First-principles data

Task: estimate the r²SCAN+rVV10 result for Ba2Cd2Sb3 [#12].
Answer: E(VB) − E(VB−1) 0.30 eV

Q: What does r²SCAN+rVV10 give for KBaNbSe4 [#11]?
A: The m_e* (DOS) is 1.5 mₑ, the effective DOS N_c (T = 300 K) is 4.6e+19 cm⁻³, the energy distance from the lowest conduction band to the next is 0.27 eV, the hole effective mass is 1.1 mₑ, the density of states effective mass of holes is 3.1 mₑ and the effective valence band density of states (300 K) is 1.4e+20 cm⁻³.

Task: estimate the DFT-r2SCAN result for Ru2FeGa [#123].
Answer: ρλ product along the least favorable axis 21.3 ×10⁻¹⁶ Ω m²

Q: What does r²SCAN+rVV10 shifted to the HSE06 gap give for CuMnP2S6 [#5]?
A: The refractive index along the b axis at 589 nm is 0.05, the refractive index (589 nm, nearly ⊥ bc plane) is 1.03 and the refractive index at 3° from [001] at a wavelength of 589 nm is 2.34.

Task: estimate the r²SCAN+rVV10 result for KSn2Se4 [#8].
Answer: electric field gradient V_zz at K -1.78 ×10²¹ V/m², electric field gradient asymmetry η at the potassium nucleus 0.83, magnitude of e²qQ/h at the K site 2.60 MHz and highest K NQR frequency 1.44 MHz

Q: What does DFT-r2SCAN give for AgMgF3 [R-3c]?
A: The m_n* parallel to the (001) plane is 0.48 mₑ and the m_e*[001] is 0.51 mₑ.

Q: What does r²SCAN+U give for LaMgMnSnO6 [#7]?
A: The average spin moment per Mn atom including induced moments is 4 Bohr magnetons.

Task: estimate the DFT-r2SCAN result for Mg8RhBi2 [#12].
Answer: D(E_F) 0.29 per eV per atom

Q: What does r²SCAN + SOC give for K4GaCl5 [#87]?
A: The valence-band spin-splitting energy is 0.00 meV, the coefficient α of the SOC-induced valence-band spin splitting is 0.00 eV Å, the spin splitting of the conduction band is 0.00 meV and the conduction-band spin-splitting constant α is 0.00 eV Å.

Task: estimate the DFT-r2SCAN result for CaTiWO6 [P-31c].
Answer: incompressibility 117 GPa

Q: What does DFT-r2SCAN give for Ta5W4Cr [#123]?
A: The interband imaginary permittivity ε″ at 3 eV is 19 and the interband imaginary permittivity ε″ at 5 eV is 21.

Task: estimate the DFT-r2SCAN result for Fe3Rh2Ir4 [#12].
Answer: elastic stiffness C11 459 GPa, elastic stiffness C12 199 GPa, elastic stiffness C13 128 GPa, elastic stiffness C22 391 GPa, elastic stiffness C23 221 GPa and elastic stiffness C33 436 GPa

Q: What does DFT-r2SCAN give for ScNiAl4 [#51]?
A: The ρλ product along the least favorable axis is 22.5 ×10⁻¹⁶ Ω m².

Task: estimate the DFT-r2SCAN result for Sr3Pt2Si4 [#12].
Answer: elastic stiffness C46 -5.7 GPa

Task: estimate the r²SCAN+rVV10 result for SbCl3F2 [I-4].
Answer: volume per atom 23.9 Å³/atom
Experimentally, SbCl3F2 (I-4) has a volume of 25.94 Å³/atom (diffraction).

Task: estimate the DFT-r2SCAN result for YFeGe3 [#65].
Answer: magnetic moment 0.00 μB per atom

Task: estimate the DFT-r2SCAN result for GaZrS [#129].
Answer: volume per atom 17.9 Å³/atom

Q: What does r²SCAN+rVV10 give for In2SnTe4 [#111]?
A: The hole effective mass in the ab plane is 0.48 mₑ and the hole effective mass along c is 0.77 mₑ.

Q: What does DFT-r2SCAN give for ScRh6P4 [#174]?
A: The electric field gradient V_zz at Sc is -0.74 ×10²¹ V/m², the electric field gradient asymmetry η at the scandium nucleus is 0.00, the magnitude of e²qQ/h at the Sc site is 3.93 MHz and the highest Sc NQR frequency is 0.842 MHz.

Q: What does DFT-r2SCAN give for Pb4ZrSb3O13 [R3m]?
A: The volume per atom is 14.5 Å³/atom.

Q: What does r²SCAN+rVV10 give for CaBi2Sb [P4/mmm]?
A: The bandwidth of hyperbolic dispersion is 0.00 eV and the mean interband ε″ (800–2500 nm) is 51.

Q: What does DFT-r2SCAN give for BaSrAuSi3 [#69] (remark: metallic, and in good metals electrons carry most of the heat)?
A: The ratio of bulk modulus to shear modulus is 1.40, the longitudinal sound velocity v_L is 4.77 km/s, the transverse elastic wave velocity v_t is 2.89 km/s, the Debye sound velocity v_D is 3.19 km/s, the Debye temperature θ_D is 325 K and the κ_ph,min is 0.69 W/m·K.

Q: What does r²SCAN+rVV10 give for BaCuTaS4 [P21/m]?
A: The closest Ta–S contact distance is 2.25 Å, the closest Cu–S contact distance is 2.27 Å and the closest Ba–S contact distance is 3.13 Å.

Q: What does DFT-r2SCAN give for Ba3SiO3(PO4)(OH) [#5]?
A: The electron m* (∥ b) is 0.66 mₑ, the effective electron mass at 12° to the c direction is 0.76 mₑ and the CB effective mass m_e* at 12° from the a* direction is 1.0 mₑ.

Q: What does DFT-r2SCAN give for Ti8O2N3 [#12] (remark: elastically unstable)?
A: The mass density is 5.10 g/cc.

Q: What does r²SCAN+rVV10 give for CsK2As [#225]?
A: The E(VB) − E(VB−1) is 0.00 eV.

Task: estimate the r²SCAN+rVV10 shifted to the HSE06 gap result for Rb3CdBr5 [#140].
Answer: refractive index perpendicular to the c axis at 589 nm 1.76 and real part of the refractive index for E ∥ c at 589 nm 1.77

Task: estimate the DFT-HSE06 result for PbCdS2 [#166].
Answer: calculated smallest direct band-gap energy E_g,dir 1.76 eV, calculated energy gap including spin-orbit interaction 1.38 eV and calculated direct band gap with SOC 1.52 eV

Q: What does DFT-r2SCAN give for MgRh6As4 [#187]?
A: The interband imaginary permittivity ε″ at 3 eV is 15 and the interband imaginary permittivity ε″ at 5 eV is 9.5.

Task: estimate the DFT-r2SCAN result for Rh2ZnIn2 [#71].
Answer: rhodium 4d density of states at the Fermi energy per eV per rhodium atom 0.37, zinc 3d density of states at the Fermi energy per eV per zinc atom 0.011, indium 5s density of states at the Fermi energy per eV per indium atom 0.054 and indium 5p density of states at the Fermi energy per eV per indium atom 0.28

Task: estimate the r²SCAN+rVV10 result for PdSe2S4Br2 [#2].
Answer: m_e* (DOS) 3.3 mₑ, effective DOS N_c (T = 300 K) 1.5e+20 cm⁻³, energy distance from the lowest conduction band to the next 0.75 eV, hole effective mass 2.9 mₑ, density of states effective mass of holes 3.4 mₑ and effective valence band density of states (300 K) 1.6e+20 cm⁻³

Task: estimate the DFT-r2SCAN result for recoil-free γ-ray resonance absorption by antimony-121 in Pd3SbP [#14].
Answer: δ(Sb) relative to InSb -0.93 mm/s, eQV_zz(Sb) 2.75 mm/s, electric field gradient V_zz at Sb -6.27 ×10²¹ V/m² and electric field gradient asymmetry η at the antimony nucleus 0.43